At the r2SCAN level, the (101̄2) surface plane of SrPtP (P6₃/mmc) shows a surface energy per unit area of 0.83 J/m².
According to r2SCAN+rVV10, the (111) surface of IrSn2 (Fm-3m) has a workfunction of 4.50 eV.
According to PBE, the (211) surface plane of cubic antiperovskite Ca₃AuN has a surface energy per unit area of 0.74 J/m².
According to PBE, Th3Pa (Pm-3m) has an atomic volume of 30.1 Å³ per atom.
At the r2SCAN level, cubic barium zirconium oxide (Pm3̄m) shows a formation energy from the elements of -3.60 eV per atom. Measurements on it find a formation enthalpy of -1779.5 kJ/mol (298 K).
According to PBE surface energies in the Wulff construction, SnMg2 (C1) at Mg richness 0.7 has a fractional area of exposed {100} planes of 0.000 %.
According to r2SCAN, Rh₄P₃Te₅ (R3) has a magnetization M of 0.00 μB per atom.
According to PBEsol, Si: silicon with 3 Si added, in charge state +2, structure 5f1280 has a relative energy (starting structure = 0) of 1.52 eV.
At the r2SCAN level, disodium selenate (Fddd) shows an atomic volume of 13.8 Å³ per atom. In experiments on Na2SeO4 (Fddd), the volume is 13.94 Å³/atom (diffraction).
According to PBEsol, Al2O3: α-Al2O3 with 1 Hf and 1 Mg added, and 3 Al removed, in charge state −1, structure ce3e67 has a relative energy (starting structure = 0) of -0.25 eV.
At the r2SCAN level, Tl3SeBr (Pnma) shows a formation energy from the elements of -0.65 eV per atom.
At the HSE06 level, Ge₆XeO₁₂ (I4̄3m) shows a calculated band gap E_g of 5.27 eV.
According to optB86b-vdW, potassium germanium triiodide (R3̄) has a magnetization M of 0.00 μB per atom.
According to r2SCAN, Zr₄Pd₁₂H (P3m1) (no spin) has an atomic volume of 15.2 Å³ per atom.
According to PBE, Ba2Ce4Rh11 (P-3m1) has a formation energy from the elements of -0.51 eV per atom.
At the r2SCAN+rVV10 level, CsLuS₂ (R3̄m) shows a magnetization M of 0.00 μB per atom.
At the r2SCAN level, the (110) surface plane of La₇Ni₉ (Pm3̄m) (no spin) shows a workfunction of 2.76 eV.
According to r2SCAN, LaCu₂Si₂ (I4/mmm) has a D_calc of 6.28 g/cm³, an energy above the convex hull of competing phases of -60 meV atom⁻¹, a cohesive energy (E_coh) of 4.83 eV per atom and a density of states at the Fermi level of 0.28 per eV per atom.
At the HSE06 level, cadmium hafnate (R3c) shows a calculated smallest valence-to-conduction band separation at the same k-point of 4.05 eV.
According to r2SCAN+rVV10, KBePS₄ (I4̄) has a D_calc of 2.15 g/cm³, an energy above the convex hull of competing phases of -2 meV atom⁻¹ and a cohesive energy (E_coh) of 3.88 eV per atom.
At the r2SCAN level, Ru₂B₄H (P6̄m2) (no spin) shows a D_calc of 7.22 g/cm³, a cohesive energy (E_coh) of 5.71 eV per atom and a density of states at the Fermi level of 0.46 per eV per atom.
According to learned potential, on a structure that it relaxed and DFT didn't, the (0001) surface plane of Pt₂Ga₂Pb (P6₃/mmc) has a C adsorption energy from a machine-learned potential (structure relaxed with the same potential) of 3.24 eV, a ΔE_ads of CH₃ (ML potential for both geometry optimisation and energy) of 0.52 eV and an adsorption energy difference E_ads(C) − E_ads(CH₃) from MLIP relaxations of 2.72 eV.
At the vdW-DF-cx level, Cd(BF4)I (C2) shows a D_calc of 3.87 g/cm³.
At the PBEsol level, Al knocked out of GaAs at +2% strain shows an E_f(FP) of 3.99 eV.
At the r2SCAN+rVV10 level, Li₂GeMoO₆ (R3) shows a D_calc of 4.60 g/cm³, an energy above the convex hull of competing phases of 93 meV atom⁻¹ and a cohesive energy (E_coh) of 5.15 eV per atom.
According to r2SCAN, BaSrSb (I4/mmm) has a formation energy from the elements of -1.11 eV per atom.
At the r2SCAN+rVV10 level, K2TiTeO6 (Fm-3m) shows an atomic volume of 11.8 Å³ per atom.
At the BEEF-vdW level, CaTbAl₄ (F4̄3m) (remark: 4f moments left out) shows a magnetization M of 0.00 μB per atom.
At the r2SCAN level, Pb3TiO6 (R3) shows a D_calc of 9.22 g/cm³, an energy above the convex hull of competing phases of 57 meV atom⁻¹ and a cohesive energy (E_coh) of 4.79 eV per atom.
At the PBE-D3(BJ) level, STF-type SiO2 at 325 K and 8 bar shows a ΔE vs. quartz of 10.8 kJ/mol per T.
At the HSE06 level, BeCo₂O₄ (Fd3̄m) shows a HSE06 bulk modulus of 253 GPa, a shear modulus (HSE06) of 155 GPa and an elastic modulus E at the HSE06 level of 386 GPa.
According to r2SCAN, LaMgSi (Pnma) has a formation energy from the elements of -0.57 eV per atom.